Calculated properties

tin(IV) sulfide (space group Fd3̄m)
functional: HSE06@PBE
computed minimum direct energy gap: 2.151 eV
experimental value: SnS2 (CdI2 type (C6), P-3m1): smallest direct gap 2.88 eV (direct transition, optical absorption)

strontium iodide (space group Pnma), (001) face, film 4.3 angstroms in thickness
functional: PBE0@PBE
computed minimum direct energy gap: 5.248 eV

wurtzite InN (space group P63mc), (10-10) surface, 15.3 Å film
functional: PBEsol
computed minimum direct energy gap: 0.154 eV
experimental value: bulk InN (P63mc): band gap 0.7 eV (photoluminescence)

BaAg₂SnS₄ (space group I222), (001) face, film 4.2 angstroms in thickness
functional: HSE06@PBE
computed minimum direct energy gap: 3.054 eV

ordered In₀.₅Al₀.₅P₀.₅Sb₀.₅ (space group P3m1), (112̄0) face, film 4.3 angstroms in thickness
functional: PBE
computed minimum direct energy gap: 1.639 eV

CdZn₂S₃ (space group I4̄m2), (100) face, film 5.9 angstroms in thickness
functional: HSE06@PBE
computed minimum direct energy gap: 2.989 eV

lanthanum lutetium oxide, thin film exposing the (112̄0) face, thickness ≈ 8 Å, indices referred to the ordered cell
functional: HSE06@PBE
computed minimum direct energy gap: 4.647 eV

GeBiSbTe₄ (space group R3m), ultrathin sheet, thickness 1 layer
functional: rev-vdW-DF2
computed minimum direct energy gap: 0.941 eV
experimental value: bulk GeBiSbTe4 (trigonal, R-3m): band gap 0.2 eV

H₂Cd₂O₂BrCl (space group P3m1), (112̄0) face, film 9.2 angstroms in thickness
functional: HSE06
computed minimum direct energy gap: 3.994 eV

IGZO (space group R3m), (112̄0) face, film 8.3 angstroms in thickness
functional: PBE+D3(BJ)
computed minimum direct energy gap: 1.556 eV
experimental value: bulk InGaZnO4 (R-3m): band gap 3.27 eV (powder, optical gap)

In5P2As3 (space group R3m), (11-20) surface, 8.6 Å film
functional: PBE+D3(BJ)
computed minimum direct energy gap: 1.086 eV
experimental value: In5P2As3 (alloy, F-43m): band gap 0.79 eV (film, 77 K, photoluminescence)

Ag2CeAs2 (space group P-3m1), (11-20) surface, 4.4 Å film
functional: PBE
remark: doubtful: the gap is so narrow that the bands may be crossed or inverted
computed minimum direct energy gap: 0.142 eV